First-principles data

Within r2SCAN+D4, cubic SbH3 (space group P213) is found to have a net magnetic moment of 0.00 μB/atom.
triclinic Co3K2O6 (space group P1) was studied in r2SCAN+U+rVV10, where its net magnetic moment equals 0.00 μB/atom.
Within hybrid DFT (HSE06), Y2TeSe2 (space group C2/m) is found to have a net magnetic moment of 0.00 μB/atom.
Within r2SCAN+U, monoclinic FeBaO2 (space group C2/c) (remark: the magnetic order is undecided) is found to have a net magnetic moment of 0.33 μB/atom.
Within DFT (r2SCAN), tetragonal AgLuH2 (space group P4mm) is found to have a net magnetic moment of 0.00 μB/atom.
Ca3Co2O6 (space group C2/c) was studied in r2SCAN+U (remark: the magnetic order is undecided), where its net magnetic moment equals 0.36 μB/atom. In experiments on Ca3Co2O6 (R-3c), the saturation moment per atom is 0.4182 μB (single crystal, 10 K, SQUID magnetometry).
Within DFT (PBE), rhombohedral Al8C3N4 (space group R-3m) is found to have a net magnetic moment of 0.00 μB/atom.
monoclinic CuBr2 (space group C2/c) was studied in rev-vdW-DF2, where its net magnetic moment equals 0.00 μB/atom.
Rh2NbSb (space group I4/mmm) was studied in DFT (r2SCAN), where its net magnetic moment equals 0.00 μB/atom.
Within DFT (r2SCAN), tetragonal Be3FeBa2As4 (space group P4/nmm) is found to have a net magnetic moment of 0.00 μB/atom.
monoclinic CrMgP2O7 (space group C2) was studied in r2SCAN+U (remark: the magnetic order is undecided), where its net magnetic moment equals 0.00 μB/atom.
CuAlO2 (space group P42/mmc) was studied in DFT (r2SCAN), where its net magnetic moment equals 0.00 μB/atom.
Within DFT (r2SCAN), rhombohedral SrLi3NaP2 (space group R3m) is found to have a net magnetic moment of 0.00 μB/atom.
orthorhombic Fe2RbF6 (space group Imma) was studied in DFT (r2SCAN), where its net magnetic moment equals 0.00 μB/atom.
MgZrCl6 (space group P-31m) was studied in DFT (PBE), where its net magnetic moment equals 0.00 μB/atom.
tetragonal SnGd2Ge2 (space group P4/mbm) was studied in DFT (r2SCAN), where its net magnetic moment equals 0.00 μB/atom.